Calculated properties

Task: estimate the r2SCAN result for tetragonal TaNb4W4 (I4/mmm).
Answer: mean specific surface energy of the Wulff polyhedron 2.89 J m⁻², flatness of the crystal's equilibrium form 1.1, elongation of the Wulff shape 1 and 5 nm particle formation energy 0.341 eV/atom

Task: estimate the LDA result for monoclinic La4B6O15 (C2/c).
Answer: E_f -3.3 eV/atom

Task: estimate the r2SCAN result for the Fe_i defect in perovskite CaNbO3.
Answer: binding energy (BE) of one additional Fe atom -3.25 eV, ΔV_rel(Fe_i) 8.1 Å^3 and Fe-induced change in net cell magnetic moment (one atom added) 2.28 μB

Q: What does r2SCAN give for Pd4As3Se5 (R3)?
A: The modulus of rigidity is 34 GPa and the modulus of elasticity in tension is 93 GPa.

Task: estimate the HSE06 result for tetragonal Gd4SiS3 (I4/mmm).
Answer: calculated bandgap 0.0 eV

Q: What does HSE06 give for monoclinic Ag2MgGeSe2S2 (C2)?
A: The calculated direct gap Eg^dir is 1.58 eV and the calculated energy gap including spin-orbit interaction is 1.55 eV.

Task: estimate the r2SCAN result for cubic GaMo4Te4Se4 (F-43m).
Answer: atomic volume 24 Å³/atom
Experiment gives GaMo4Te4Se4 (F-43m) a volume of 23.03 Å³/atom (diffraction).

Task: estimate the r2SCAN, harmonic result for Hf2TaC2 (C2/c).
Answer: lowest Γ-point optical phonon frequency (r2SCAN, negative if imaginary) 93 cm^-1, highest optical phonon frequency at the Gamma point calculated with r2SCAN without LO/TO splitting 667 cm^-1, lowest cell-doubling phonon frequency (r2SCAN, negative if imaginary) 52 cm^-1, max. imag. phonon freq. (r2SCAN, listed as negative, 0 if none) 0 cm^-1, maximum phonon energy ħω_max (r²SCAN) 667 cm^-1 and first moment of the normalized r2SCAN phonon density of states 324 cm^-1

Task: estimate the r2SCAN+rVV10 result for Ni3Sn4 (C2/m).
Answer: elongation of the Wulff shape 1.02, flatness of the crystal's equilibrium form 1.132, percentage of total facet area from the dominant form in the equilibrium morphology 22 %, mean specific surface energy of the Wulff polyhedron 1.28 J m⁻², 5 nm particle formation energy -0.038 eV/atom and degree of sphericity of the equilibrium crystal habit 0.95

Q: What does HSE06 give for Sr6La2Al5Ta3O24 (R-3m)?
A: The E_f is -3.2 eV/atom.

Q: What does r2SCAN give for rhombohedral CsMn4S8 (R-3m)?
A: The elongation of the Wulff shape is 1, the flatness of the crystal's equilibrium form is 2.2, the mean specific surface energy of the Wulff polyhedron is 0.258 J m⁻² and the 5 nm particle formation energy is -0.877 eV/atom.

Q: What does RPBE give for monoclinic Cd2InBi5 (Cm) (remark: on (11−1))?
A: The EDL capacitance calculated with the RPBE functional is 17.9 μF/cm² and the E_pzc from RPBE is -0.86 V.